Computed values

Within r2SCAN meta-GGA, Ho3Mg3CuGa2 [P-62m] (remark: 4f moments left out) is found to have a magnetic moment of 0.00 μB per atom.
rhombohedral SbI3 [R-3] was studied in HSE06 hybrid DFT, where its theoretical electronic band gap equals 2.61 eV. Experiment gives it a band gap of 2.1 eV (single crystal, 295 K, optical absorption).
(C2H3N)2(Br2) [C2/m] was studied in HSE06+D3, where its magnetic moment equals 0.00 μB per atom.
CsLiSnSe2 [Pnma] was studied in r²SCAN+rVV10, where its atomic volume equals 31.3 Å3/atom.